First-principles data

orthorhombic Fe₃Co (#65); PBEsol; density of states within about 0.2 eV of the Fermi level 0.745 states/eV per atom; mean Fermi velocity 3.503 10⁵ m/s; spin polarisation near the Fermi level -17.72 %; largest spin moment on one atom 2.516 μB
(110) tetragonal HfZrN₂ surface (#123), 9.0 Å thick film; PBEsol; surface energy 1.7 J/m²
Li2AuGa (F-43m), (110) surface, 8.7 Å film; r2SCAN (remark: doubtful: it includes the strain energy of another functional's geometry); surface energy 0.9 J/m²
(112̄0) trigonal Al₃Sb₂As surface (#156), 4.3 Å thick film; SCAN; ionization potential 5.5 eV
zinc-blende SiGe (#216), V_Si⁰ center, 54-atom simulation cell, Ge-rich chemical potentials; PBE (remark: doubtful); formation energy 2.1 eV
Si2CGe (R3m); RPBE+SOC; density of states within about 0.4 eV of the Fermi level 0.207 states/eV per atom
Ga4LuIn3O12 (R3); PBEsol; volume 12 Å³ per atom
Na (P63/mmc), (0001) surface, 6.2 Å film; r2SCAN+D3(BJ); surface energy 0.3 J/m² [lab value: Na (bcc, Im-3m): mean surface energy 0.273 J/m² (polycrystal, ultrasonic measurement)]
cubic perovskite KNiF₃; r2SCAN; largest spin moment on one atom 1.681 μB [lab value: ordered moment 2.2 μB (cubic, for Ni, 4.2 K)]
monoclinic W₄MoS₅Se₅ (#8), Se_S⁰ center (site 4 of 5), supercell of 30 atoms; PBE+D3(BJ); mean outward shift of the defect site's first shell of neighbours 0.008 Å; largest shift of a host atom 0.049 Å
monoclinic Ga₄SnO₈ (#12), Cl_O center (next to 1 Ga and 2 Sn), 6.25% Cl-doped; PBE; calculated widest gap near the Fermi level 1.665 eV; calculated gap between filled and empty levels 0.000 eV
(010) orthorhombic GaAl₂As₃ surface (#44), 18.1 Å thick film; PBEsol; electron affinity 4.3 eV
cubic AlVRe₂ (#216); MS2; volume 14 Å³ per atom
monoclinic Cd₂ZnHgTe₄ (#8); HSE06 (remark: doubtful: it includes the strain energy of another functional's geometry); energy of mixing from CdHgTe2 and CdZnTe2 in the Cm structure 3.829 meV/atom
NbMnGe (P-62m), (10-10) surface, 5.5 Å film; LDA; mean distance to the nearest neighbour 2.484 Å; distance between the film's outermost nuclei 4.167 Å; shortest distance between two atoms 2.354 Å
molybdenite (MoS₂) (#194), Liᵢ⁰ center, supercell of 24 atoms; rev-vdW-DF2; calculated widest gap near the Fermi level 0.790 eV; calculated gap between filled and empty levels 0.000 eV
MgZnSn2O6 (R3), Cu substituting for Zn, 1 in 4; r2SCAN; net spin moment of the cell 1 μB; largest spin moment on one atom 0.683 μB
trigonal CaH₂O₂ (#164), 2D sheet, 1 layer thick; HSE06@PBE; ionization potential 6.3 eV
KNaMg2F6 (P4/mmm); HSE06; calculated widest gap near the Fermi level 8.895 eV; calculated gap between filled and empty levels 8.895 eV
HfSn₃Se₈, 2D sheet; PBE; electron affinity 5.6 eV
ZrO₂, (001)-cut slab, thickness of about 14 Å, with substitution of the outermost O by Se; PBE; ionization potential 6.2 eV
rhombohedral MgZnO₂ (#166), V_O⁰ center, pure-element reservoirs, 28-atom supercell; PBE; formation energy 4.9 eV
LiLaTiO4 (P4/nmm), (100) surface, 9.4 Å film; LDA; calculated band gap 2.2 eV
(101̄0) hexagonal Re₂C surface (#194), 5.0 Å thick film; PBEsol+SOC; work function 4.9 eV
(010) orthorhombic Mg₂Cu surface (#70), 6.7 Å thick film; LDA (remark: doubtful: it includes the strain energy of another functional's geometry); surface energy 1.1 J/m²
β-RuP4 (P-1), Ir substituting for Ru (site 1 of 2), 1 in 6; PBEsol; lattice constant a 4.723 Å; lattice constant b 7.088 Å; lattice constant c 7.528 Å; mean distance from the doped site to its 6 nearest neighbours 2.378 Å; change in volume per atom 0.336 %
(101̄0) wurtzite CdTe surface (#186), 15.7 Å thick film; HSE06@PBE; ionization potential 5.6 eV [lab value: CdTe (F-43m): ionisation energy 5.72 eV]
hexagonal ThGa₂ (#191), Ta_Th center, 1 in every 8 substituted; r2SCAN; substitution energy 3.8 eV
monoclinic TiSnS₂Se₂ (#12), 2D sheet, 1 layer thick; LDA; formation energy -0.8 eV per atom
(110) tetragonal RhAl₃ surface (#123), 6.1 Å thick film; r2SCAN; calculated band gap 0.0 eV
monoclinic WMoS₂Se₂ (#8), 2D sheet, 1 layer thick; HSE06@PBE; calculated band gap 2.3 eV [lab value: WMoS2Se2 (alloy, P63/mmc): optical gap 1.74 eV (nanostructure, UV-Vis absorbance)]
C15b MgCu₄Sn, Bi_Sn center, 1 in every 4 substituted; LAK (remark: doubtful: it includes the strain energy of another functional's geometry); substitution energy 0.8 eV